First-principles data

We ran DFT-PBE on Zr4C3N (space group #166) ((10-10) in-plane biaxial strain of -1.6%) and found that its average DOS within approximately ±0.2 eV of the Fermi level is 0.160 states/eV per atom, its E(ε) − E(0) is 11.03 meV atom⁻¹ and its average in-plane stress (tensile positive) is -8.632 GPa.
We ran PET-OMat-S+D3(BJ) (machine-learned potential) on TiS2 (space group #122) (at p = 0.5 GPa) and found that its atomic volume is 22.9 Å³/atom. In experiments on TiS2 (C2/m) at ambient pressure, the volume is 39.12 Å³/atom (diffraction).
When ordered ZnS0.5Se0.5 (space group #156) is calculated with HSE06@PBE, the calculated minimum vertical band gap is 2.569 eV.
We ran PBE+D3(BJ) on Cu2OSe (space group #115) and found that its average DOS within approximately ±0.2 eV of the Fermi level is 0.441 states/eV per atom and its Fermi velocity averaged over the Fermi surface is 4.597 10⁵ m/s.